[DFT (PBEsol)] sinoite (disilicon dinitride oxide), uniaxially strained by -2% along [100]: computed minimum direct band gap = 4.968 eV
[MS2] tetragonal HfNbO4 [P-4m2, #115]: density of states within about 0.2 eV of the Fermi energy = 0.671 states/eV per atom
[HSE06@PBE] ZrSSe, sheet, on the lattice of PtSSe: computed minimum direct band gap = 2.238 eV
[DFT (PBE)] orthorhombic Co2Fe5 [Fmmm, #69], +2.4% biaxial strain parallel to (001), zero out-of-plane strain: density of states within about 0.2 eV of the Fermi energy = 0.753 states/eV per atom, degree of spin polarisation around E_F = -32.50 %, maximum site-projected spin moment = 2.703 μB, ΔE vs. the undeformed cell = 15.77 meV/atom, ⟨σ_∥⟩ (tension positive) = 8.795 GPa
[DFT (r2SCAN)] FeB-type titanium monosilicide [Pnma, #62]: formation energy per atom = -0.80 eV atom⁻¹; vs observed: formation enthalpy = -145 kJ/mol (direct reaction calorimetry)
[DFT (PBEsol)] tetragonal Ag2As3CsIn2 [P-4m2, #115], (001) plane strained biaxially by +1.5%: ΔE vs. the undeformed cell = 1.680 meV/atom, ⟨σ_∥⟩ (tension positive) = 0.681 GPa
[DFT (r2SCAN)] tetragonal CGeSn2 [P-4m2, #115], (001) plane strained biaxially by +2%: ΔE vs. the undeformed cell = 7.008 meV/atom, ⟨σ_∥⟩ (tension positive) = 2.594 GPa
[DFT (PBEsol)] cubic FeH6MgPb [F-43m, #216], 8 GPa: cell volume per atom = 8.2 A^3/atom
[vdW-DF2] InBi [F-43m]: electronic DOS g(E_F) = 0.186 states/eV per atom, average Fermi velocity = 4.727 10⁵ m/s
[DFT (r2SCAN)] Y2HfSiO7 [Cm]: formation energy per atom = -3.61 eV atom⁻¹
[DFT (r2SCAN)] orthorhombic ordered Sn0.5Ge0.5N [Ima2, #46], (001) plane strained biaxially by +0.5%: m_e* = 0.26 mₑ
[DFT (PBE)] rhombohedral GaIn2LuO6 [R3, #146]: bulk modulus K = 153 GPa